Simulation summary

## Cd₇BeS₆Se₂ (P3m1), (11-20)-plane biaxial strain: +2%
DFT (PBEsol) results
V/N: 24.5 Å^3/atom

## beta-tellurium trioxide, -0.8% uniaxial strain parallel to [0001]
SG4 results
V/N: 11.7 Å^3/atom
measured: unstrained TeO3 (R-3c): volume = 11.27 Å³/atom (diffraction)

## Xe (xenon) (Im-3m)
HSE06+D3 results
V/N: 72.8 Å^3/atom

## W₂Mo₂S₅Te₃ (P3m1)
r2SCAN+D3(BJ) results
V/N: 20.4 Å^3/atom

## Ti₂NiCd₅ (I4/mmm)
MACE-MPA-0 (machine-learned potential) results
V/N: 18.5 Å^3/atom

## C₆H₄S₄ (P-1), at 0.5 GPa
CHGNet 0.3.0+D3(BJ) (machine-learned potential) results
V/N: 13.4 Å^3/atom
measured: C6H4S4 (P-1) at ambient pressure: volume = 14.46 Å³/atom (100 K, diffraction)

## Ba₃CaRu₂S₉ (P-3m1)
DFT (r2SCAN) results
V/N: 23.4 Å^3/atom

## Hg3Zn4Te7 (R3m), R3m order with 29% unlike pairs
DFT (r2SCAN) results
V/N: 31.5 Å^3/atom

## Pb₃SnTe₄ (C2/m), (001)-plane biaxial strain: +0.5%
GFN1-xTB (tight binding) results
V/N: 28.9 Å^3/atom

## YLuN₂ (P-3m1)
DFT (PBEsol) results
V/N: 13.6 Å^3/atom

## MgZnZr₂P₄O₁₆ (C2/m)
DFT (PBEsol) results
V/N: 12.0 Å^3/atom

## Be4Hg3S6Se (R3m)
DFT (PBEsol) results
V/N: 19.0 Å^3/atom